{"compound": "Ba3Pd2Sn2", "space_group": "Pbcm, no. 57", "method": "hybrid DFT (HSE06)", "theoretical bandgap [eV]": 0.00}
{"compound": "MgZrO3", "space_group": "R32", "method": "hybrid DFT (HSE06)", "theoretical bandgap [eV]": 5.87}
{"compound": "CuBe2GaTe4", "space_group": "I-42m, no. 121", "method": "hybrid DFT (HSE06)", "theoretical bandgap [eV]": 1.63}
{"compound": "Li2SrGeS4", "space_group": "I-42m, no. 121", "method": "HSE06+D3", "theoretical bandgap [eV]": 3.19, "lab value": "band gap = 3.75 eV (tetragonal)"}
{"compound": "Gd2AsO5", "space_group": "P4/n, no. 85", "method": "hybrid DFT (HSE06)", "theoretical bandgap [eV]": 4.17}
{"compound": "raspite-type PbWO4", "method": "DD-RSH-CAM with spin-orbit coupling", "theoretical bandgap [eV]": 4.65, "lab value": "optical gap = 3.75 eV (6 K, exciton band from reflectance with Kramers-Kronig analysis)"}
{"compound": "In2SiTe6", "space_group": "C2/c, no. 15", "method": "hybrid DFT (HSE06)", "theoretical bandgap [eV]": 1.37}
{"compound": "Al7Ta16SbO48", "space_group": "Fmmm, no. 69", "method": "hybrid DFT (HSE06)", "theoretical bandgap [eV]": 0.80}
{"compound": "BiSc16In15O48", "space_group": "R3, no. 146", "method": "G0W0 with spin-orbit coupling", "theoretical bandgap [eV]": 4.10}
{"compound": "Ba4SnS5", "space_group": "R-3m, no. 166", "method": "r²SCAN+rVV10", "theoretical bandgap [eV]": 1.61}
{"compound": "sulvanite-type Cu3TaS4", "method": "DD-r²SCANH with spin-orbit coupling", "theoretical bandgap [eV]": 3.30, "lab value": "band gap = 2.83 eV (powder, optical spectroscopy)"}
{"compound": "Sc4SbS3", "space_group": "P63/mmc, no. 194", "method": "DFT (r2SCAN)", "theoretical bandgap [eV]": 0.00}